DFT results

We ran HSE06 hybrid DFT on the (011) surface of Ba4ZrN4 in P-1, No. 2 (outermost layer Ba, subsurface Ba and N, from the bulk band edges) (remark: The ionisation energy lies outside the usual range, so it may be wrong) and found that its VBM depth below vacuum is 1.9 eV.
When the (010) surface of Al2(SO4)(OH)3Cl·6H2O in C2/c, No. 15 (outermost layer 2 H, subsurface 2 O, from the bulk band edges) is calculated with r²SCAN+rVV10, the VBM depth below vacuum is 7.5 eV.
We ran HSE06 hybrid DFT on the (102) surface of ZrCuSiAs-type LaMnAsO (outermost layer MnO, subsurface As, from the bulk band edges) and found that its VBM depth below vacuum is 4.2 eV.
When the (110) surface of Sr2ZnGe2O7 melilite (outermost layer GeO, subsurface 2 O, from the bulk band edges) is calculated with r2SCAN meta-GGA, the VBM depth below vacuum is 6.8 eV.
When the (0001) surface of Ba3Gd4O9 in R32, No. 155 (outermost layer Gd, subsurface 3 O, from the bulk band edges) is calculated with HSE06 hybrid DFT, the VBM depth below vacuum is 2.7 eV.
We ran HSE06 hybrid DFT on the (01-11) surface of Mg3BiSb in P3m1, No. 156 (outermost layer Bi, subsurface Mg, from the bulk band edges) and found that its VBM depth below vacuum is 4.8 eV.
We ran HSE06 hybrid DFT on the (001) surface of Pb6CdTeO10 in C222_1, No. 20 (outermost layer a half-occupied layer of O, subsurface O and PbTe, from the bulk band edges) and found that its VBM depth below vacuum is 6.8 eV.
We ran r2SCAN meta-GGA on the (10-10) surface of Ba2Zn2O2TeSe in P3m1 (ending in half a plane of Zn2O2 over BaSe, from the bulk band edges) and found that its VBM depth below vacuum is 4.2 eV.
When the (011) surface of BaAgScSe2S in Cmcm, No. 63 (outermost layer Ag, subsurface SeS, from the bulk band edges) is calculated with HSE06 hybrid DFT, the VBM depth below vacuum is 5.3 eV.
When the (101) surface of Gd2OSe2 in Pnma, No. 62 (outermost layer Se (out of GdSe2), subsurface GdSe (out of GdSe2) and GdSe, from the bulk band edges) is calculated with r2SCAN meta-GGA, the VBM depth below vacuum is 6.0 eV.
We ran HSE06 hybrid DFT on the (11-1) surface of HoNbO4 in C2/c (ending in O over Ho, from the bulk band edges) (remark: 4f levels left out) and found that its VBM depth below vacuum is 6.7 eV.
When the (100) surface of grossite (CaAl4O7) (outermost layer O, subsurface Al, from the bulk band edges) is calculated with r2SCAN meta-GGA, the VBM depth below vacuum is 6.8 eV.
When the (100) surface of CuC2N3 in Cmcm (ending in CuC2N3 over CuC2N3, from the bulk band edges) is calculated with r²SCAN+rVV10, the VBM depth below vacuum is 5.8 eV.
When the (110) surface of zircon ErVO4 (outermost layer 2 O, subsurface ErV, from the bulk band edges) is calculated with r2SCAN meta-GGA (remark: 4f levels left out), the VBM depth below vacuum is 8.3 eV.
We ran r2SCAN meta-GGA on the (10-10) surface of CaAl12Si4O27 in P-3 (ending in O over AlO, O and O, from the bulk band edges) and found that its VBM depth below vacuum is 8.1 eV.
We ran r²SCAN+rVV10 on the (0001) surface of molybdenite (MoS2) in P6_3/mmc, No. 194 (outermost layer S, subsurface Mo, from the bulk band edges) and found that its VBM depth below vacuum is 5.5 eV. As measured, MoS2 (2H monolayer, P63/mmc) has an ionisation energy of 6.02 eV (monolayer, UPS).